| Compound | Space group | Functional | Remark | Result | experimental value |
|---|---|---|---|---|---|
| KFe$_{3}$O$_{6}$ | No. 12 | r2SCAN meta-GGA | - | magnetisation μ0M in r2SCAN 0.00 T | - |
| CaBe$_{2}$N$_{2}$ | No. 140 | DFT (PBE) | - | theoretical band gap 2.42 eV | - |
| Nb$_{5}$Fe$_{9}$Be$_{2}$Ga$_{2}$ | No. 187 | r2SCAN meta-GGA | - | volume 13.1 Å³/atom | - |
| Lu$_{2}$O$_{2}$(CN$_{2}$) | No. 164 | r2SCAN meta-GGA | - | energy of formation -2.35 eV/atom | - |
| Hf$_{3}$Cu$_{2}$P$_{4}$ | No. 164 | r2SCAN meta-GGA | - | bulk modulus 143 GPa | - |
| ReMn$_{2}$B$_{6}$ | No. 63 | DFT (PBE) | - | net moment 0.00 μB/atom | - |
| D022 TaNi$_{3}$ | No. 139 | r2SCAN meta-GGA | - | shear modulus 104 GPa; Young's modulus 274 GPa | - |
| LaMg3As3 | R3m | r2SCAN+rVV10 | - | density 4.42 g/cm³; energy above competing phases 24 meV/atom; cohesive energy 3.75 eV/atom | - |
| Ni$_{2}$SeBr$_{2}$ | No. 164 | r2SCAN+rVV10 | - | net moment 0.00 μB/atom | - |
| Rh$_{3}$Be$_{5}$ | No. 139 | DFT (PBE) | - | energy of formation -0.54 eV/atom | - |
| Nb$_{3}$Fe$_{3}$C | No. 227 | r2SCAN meta-GGA | - | density 8.01 g/cm³; energy above competing phases 3 meV/atom; cohesive energy 6.11 eV/atom; states at Fermi level 0.50 per eV per atom | - |
| KRh$_{2}$Ge$_{2}$ | No. 139 | r2SCAN meta-GGA | - | shear modulus 33 GPa; Young's modulus 78 GPa | - |
| TlLaCo$_{2}$O$_{6}$ | No. 4 | r2SCAN+U | - | theoretical band gap 1.19 eV | - |
| Y$_{4}$Pt$_{3}$Sb$_{4}$ | No. 215 | DFT (PBE) | - | net moment 0.00 μB/atom | - |
| GdAlO3 | R-3c | r2SCAN meta-GGA | - | volume 10.3 Å³/atom | GdAlO3 (Pnma): volume = 10.38 Å³/atom (295 K, diffraction) |
| AuTeCl | No. 11 | HSE06 hybrid DFT | - | theoretical least direct gap 1.80 eV | - |
| ZrTiN2Cl2 | P21/m | the Wannier-Mott model (on r2SCAN's masses and permittivity) | by the Wannier-Mott model | theoretical binding energy of the exciton that the optical gap counts 0.15 eV | - |
| MnCr$_{2}$V$_{3}$O$_{6}$(OH)$_{6}$ | No. 1 | r2SCAN meta-GGA | - | net moment 0.00 μB/atom | - |
| CrVO4-type iron phosphate | - | r2SCAN+U+rVV10 | - | volume 10.7 Å³/atom | FePO4 (P3121): volume = 13.66 Å³/atom (293 K, diffraction) |
| Tl4HgTe3 | I4/mcm | r2SCAN meta-GGA | - | net moment 0.00 μB/atom | - |
| BaCoAs | No. 194 | DFT (PBE) | - | net moment 0.43 μB/atom | - |
| PdRb2I5 | P4/mmm, tetragonal | r2SCAN+rVV10 | - | energy of formation -0.95 eV/atom | - |
| Ba$_{2}$Mg(BO$_{3}$)$_{2}$ | No. 166 | DFT (PBE) | - | volume 12.8 Å³/atom | volume = 12.38 Å³/atom (diffraction) |
| Li$_{3}$In | No. 11 | DFT (PBE) | - | density 3.00 g/cm³; energy above competing phases 18 meV/atom; cohesive energy 2.02 eV/atom; states at Fermi level 0.28 per eV per atom | - |